First-principles data

Task: estimate the PBE result for δ-ZrH2 (space group No. 225).
Answer: unit cell dimension a 4.801 Å, mass density 5.597 g/cm³, nearest-neighbor distance averaged over all atoms 2.079 Å and average nearest-neighbor distance around H (CN = 4) 2.079 Å
Experiment gives ZrH2 (phase not stated) a density of 5.6 g/cm³ (tetragonal).

Q: What does LDA give for Al3GaIn2N6 (space group No. 156)?
A: The unit cell dimension a is 3.002 Å and the c-axis lattice parameter is 14.88 Å.

Task: estimate the PBEsol result for SrHfTa2O8 (space group Cm).
Answer: unit cell dimension a 15.08 Å, cell length b 3.865 Å, c-axis lattice parameter 5.594 Å, mass density 7.753 g/cm³, nearest-neighbor distance averaged over all atoms 1.979 Å and lattice parameter β (conventional cell) 96.64 degrees

Task: estimate the PBE result for a sheet of Ge2TeSSe2.
Answer: unit cell dimension a 7.360 Å, cell length b 12.42 Å and vertical height h between the lowest and highest atoms 3.606 Å

Q: What does PBEsol give for a Nb-for-Ti substitution in Heusler SnFe2Ti (25% Nb-doped)?
A: The unit cell dimension a is 5.986 Å, the average nearest-neighbor distance at the 8-coordinate dopant site is 2.596 Å and the relative change in mean atomic volume is 1.404 %.

Q: What does PBEsol give for MoTaN2 (space group No. 187)?
A: The unit cell dimension a is 2.893 Å and the c-axis lattice parameter is 5.688 Å.

Q: What does PBE give for a Sn-for-Sb substitution in ordered AlAs0.5Sb0.5 (space group No. 160) (on 1 of 7 sublattice sites)?
A: The unit cell dimension a is 4.210 Å, the c-axis lattice parameter is 20.96 Å, the average nearest-neighbor distance at the 4-coordinate dopant site is 2.633 Å and the relative change in mean atomic volume is -0.035 %.

Q: What does PBEsol give for a (100)-cut slab of FeMnB2 (ca. 7 Å thick, in the ordered crystal's own setting)?
A: The unit cell dimension a is 4.028 Å, the cell length b is 5.313 Å, the nearest-neighbor distance averaged over all atoms is 1.924 Å and the vertical height h between the lowest and highest atoms is 5.913 Å.

Q: What does PBEsol give for ZnHgCdTe3 (space group No. 156)?
A: The unit cell dimension a is 4.499 Å and the c-axis lattice parameter is 11.03 Å.

Task: estimate the PBEsol result for a Bi-for-W substitution (site 1 of 2) in WN (space group No. 194) (6.25% Bi-doped).
Answer: unit cell dimension a 2.871 Å, c-axis lattice parameter 11.61 Å, average nearest-neighbor distance at the 6-coordinate dopant site 2.386 Å and relative change in mean atomic volume 3.446 %

Task: estimate the LDA result for an O-for-N substitution (site 6 of 6) in GaIn2N3 (space group No. 156) (on 1 of 18 sublattice sites).
Answer: unit cell dimension a 3.384 Å, c-axis lattice parameter 16.69 Å, average nearest-neighbor distance at the 4-coordinate dopant site 2.121 Å and relative change in mean atomic volume 0.314 %

Task: estimate the PBEsol result for a two-dimensional crystal of BiAgPCl (biaxial strain ε∥ = +1%).
Answer: unit cell dimension a 3.808 Å and vertical height h between the lowest and highest atoms 4.440 Å

Task: estimate the PBE result for Zn substituting for Ga (site 3 of 5) in Ga5AlN6 (space group Cm) (10% Zn).
Answer: unit cell dimension a 16.66 Å, cell length b 3.201 Å, c-axis lattice parameter 5.233 Å, average nearest-neighbor distance at the 4-coordinate dopant site 2.030 Å and relative change in mean atomic volume 0.431 %

Q: What does PBEsol give for a Sb-for-Hg substitution in HgCdSSe (space group No. 160) (-1.5% biaxial strain in the (0001) plane (indexed on the ordered cell), 1 in 7)?
A: The unit cell dimension a is 4.174 Å, the c-axis lattice parameter is 21.43 Å, the average nearest-neighbor distance at the 4-coordinate dopant site is 2.680 Å and the relative change in mean atomic volume is 2.162 %.

Q: What does PBE give for Mg2Zn3O5 (space group R3m)?
A: The unit cell dimension a is 3.269 Å and the c-axis lattice parameter is 39.80 Å.

Task: estimate the PBEsol result for an In-for-Sn substitution in a sheet of SnAsSe3 (on 1 of 6 sublattice sites).
Answer: unit cell dimension a 6.833 Å, vertical height h between the lowest and highest atoms 3.567 Å, average nearest-neighbor distance at the 6-coordinate dopant site 2.861 Å and areal strain based on area per atom -0.750 %

Q: What does PBE give for SnMnCu2S4 (space group No. 42)?
A: The unit cell dimension a is 7.792 Å, the cell length b is 7.793 Å, the c-axis lattice parameter is 10.89 Å, the mass density is 4.309 g/cm³, the nearest-neighbor distance averaged over all atoms is 2.349 Å and the average nearest-neighbor distance around Mn (CN = 4) is 2.397 Å.
Experimentally, SnMnCu2S4 (tetragonal, I-42m) has a density of 4.38 g/cm³.

Q: What does r2SCAN give for GaAl2As3 (space group P3m1)?
A: The unit cell dimension a is 4.013 Å and the c-axis lattice parameter is 9.824 Å.

Task: estimate the PBEsol result for Ba3Sr2Ta2Nb2O15 (space group P3m1).
Answer: unit cell dimension a 5.719 Å and c-axis lattice parameter 11.63 Å

Q: What does PBEsol give for a Sb-for-Si substitution (site 2 of 2) in Ti3TaSi4 (space group No. 47) (on 1 of 16 sublattice sites)?
A: The unit cell dimension a is 3.563 Å, the cell length b is 4.430 Å, the c-axis lattice parameter is 7.557 Å, the average nearest-neighbor distance at the 12-coordinate dopant site is 2.888 Å and the relative change in mean atomic volume is 2.933 %.

Q: What does rev-vdW-DF2 give for I substituting for Te (next to 6 Ge) in Sc2Ge2Te5 (space group P-3m1) (1 in 20)?
A: The unit cell dimension a is 4.173 Å, the average nearest-neighbor distance at the 6-coordinate dopant site is 3.109 Å and the relative change in mean atomic volume is 0.672 %.

Task: estimate the PBEsol result for L21 SnFeRu2.
Answer: unit cell dimension a 6.149 Å, mass density 10.76 g/cm³, nearest-neighbor distance averaged over all atoms 2.663 Å and smallest interatomic separation 2.663 Å
Experimentally, it has a = 6.202 Å (diffraction).

Task: estimate the PBEsol result for NiPtCo2Si4 (space group No. 6).
Answer: unit cell dimension a 5.170 Å, cell length b 3.320 Å, c-axis lattice parameter 5.773 Å, mass density 8.111 g/cm³, nearest-neighbor distance averaged over all atoms 2.281 Å and average nearest-neighbor distance around Pt (CN = 10) 2.565 Å

Q: What does PBEsol give for Ag2Ba2CS (space group No. 187)?
A: The unit cell dimension a is 4.264 Å and the c-axis lattice parameter is 8.815 Å.

Q: What does PBEsol give for a (001) film of Ca2CuO3 (about 12 Å thick)?
A: The unit cell dimension a is 3.236 Å, the cell length b is 3.781 Å, the nearest-neighbor distance averaged over all atoms is 2.058 Å and the vertical height h between the lowest and highest atoms is 9.927 Å.

Q: What does PBEsol give for a vanadium-for-Ti substitution in Au4Ti (space group No. 87) (16.7% V-doped)?
A: The unit cell dimension a is 6.481 Å, the c-axis lattice parameter is 3.977 Å, the average nearest-neighbor distance at the 12-coordinate dopant site is 2.856 Å and the relative change in mean atomic volume is -0.122 %.

Task: estimate the PBEsol result for Zn substituting for Al (next to 6 Al, 3 Nb and 3 Ti) in TiNb3Al2C2 (space group P3m1) (1 in 8).
Answer: unit cell dimension a 3.071 Å, c-axis lattice parameter 13.81 Å, average nearest-neighbor distance at the 12-coordinate dopant site 2.961 Å and relative change in mean atomic volume -0.013 %

Q: What does r2SCAN give for rutile-type RhO2?
A: The unit cell dimension a is 4.488 Å, the c-axis lattice parameter is 3.092 Å, the mass density is 7.193 g/cm³, the nearest-neighbor distance averaged over all atoms is 1.947 Å and the smallest interatomic separation is 1.947 Å.
Measurements on it find a = 4.489, c = 3.09 Å (rutile) and a density of 7.2 g/cm³.

Q: What does PBE give for ordered Sn0.5Si0.5O2 (space group No. 3)?
A: The unit cell dimension a is 5.848 Å, the cell length b is 5.133 Å, the c-axis lattice parameter is 9.478 Å and the lattice parameter β (conventional cell) is 91.55 degrees.

Q: What does PBEsol give for Zn2MgO3 (space group No. 8)?
A: The unit cell dimension a is 11.77 Å, the cell length b is 3.260 Å and the c-axis lattice parameter is 7.652 Å.

Q: What does r2SCAN give for CrB4 (space group No. 58)?
A: The unit cell dimension a is 4.711 Å, the cell length b is 5.452 Å and the c-axis lattice parameter is 2.848 Å.
In the lab, it shows a = 4.747, b = 5.48, c = 2.868 Å (single crystal, single-crystal X-ray diffraction, on the paper's own axes).

Task: estimate the PBE result for a (110)-cut slab of FeCo (~10 Å thick).
Answer: unit cell dimension a 2.845 Å, cell length b 4.023 Å, nearest-neighbor distance averaged over all atoms 2.423 Å and vertical height h between the lowest and highest atoms 8.087 Å